According to DFT (r2SCAN), the (10-10) facet of hexagonal nickel monoselenide (thickness t = 6.3 Å) has a workfunction of 5.14 eV.
At the r²SCAN+D3(BJ) level, the (001) facet of villiaumite (sodium fluoride) (thickness t = 6.8 Å) shows an IP of 7.19 eV.
At the HSE06@PBE level, the (010) facet of m-hafnium(IV) oxide (thickness t = 7.7 Å) shows an IP of 4.94 eV.
At the rSCAN level, a (0001) slab of lanthanum metal (La) (ca. 9 Å thick, outermost lanthanum exchanged for calcium) shows a calculated band gap of 0.00 eV.
According to DFT (r2SCAN), Re_W in WPt₃ in I4/mmm, no. 139 (20% Re doping) has an electronic density of states near the Fermi level (within about 0.4 eV) of 0.629 states/eV per atom.
According to DFT (r2SCAN), V_Co⁰ in spinel magnesium cobaltite (simulation box of 28 atoms) has a calculated widest band gap in the vicinity of the Fermi level of 0.252 eV.
At the DFT (PBEsol) level, Hf substituting for Ti in FeB-type TiSi in Pnma (6.25% Hf) shows an electronic density of states near the Fermi level (within about 0.4 eV) of 0.395 states/eV per atom.
According to DFT (r2SCAN), a neutral Ga vacancy in CuPt-ordered GaInAs2 in R3m (28-atom cell, from the pure elements) (remark: doubtful) has a formation energy of 2.94 eV.
At the PBE0 level, V_S⁰ (site 4 of 4) in W₃MoS₈ in Pmm2, no. 25 (simulation box of 24 atoms) shows a calculated widest band gap in the vicinity of the Fermi level of 1.608 eV and a calculated energy separation between the highest filled and lowest empty states of 1.608 eV. Measurements on Mo0.25W0.75S2 (alloy, P63/mmc) find a band gap of 2.27 eV (1 layer, 300 K, scanning tunnelling spectroscopy).
According to HSE06@PBE, the (010) facet of GeSi₂N₄ in P2₁/m, no. 11 (thickness t = 5.9 Å) has an IP of 7.05 eV.
According to DFT (PBE), NiPt in R-3m has a ΔHf of -0.06 eV per atom. Measurements on NiPt (P4/mmm) find a formation enthalpy of -19 kJ/mol (298 K, calorimetry).
According to DFT (r2SCAN), the (110) facet of aluminium antimonide (AlSb) in F-43m, no. 216 (thickness t = 8.7 Å) has an IP of 5.12 eV. In experiments on it, the ionisation energy is 5.22 eV (single crystal, (110) face, 2e+17 carriers per cm³, 300 K, p-type, photoemission threshold).
According to hybrid DFT (HSE06), a 2D sheet of W₂S₃Se in Cm, no. 8 (number of layers: 3) has a calculated min. direct gap of 1.824 eV.
According to DFT (PBE), P_C (next to 1 Si) in HfSiC₂ in P3m1, no. 156 (1 in every 16 substituted) has a ΔE_sub of 1.75 eV.
According to DFT (PBE), Pd₁₂ZrGe₂Si₃ in P-6, no. 174 (remark: doubtful: the cell and its end members may not have kept one structure) has a ΔE_mix vs. P-6 Pd₄GeSi and P-6 Pd₄ZrSi of -0.480 meV/atom.
According to optB88-vdW, the (110) surface of Ta2O5 in Cmmm (11.1 Å film) has a calculated min. direct gap of 2.836 eV. Experiment gives bulk Ta2O5 (Amm2) a band gap of 4.0 eV (powder, diffuse reflectance).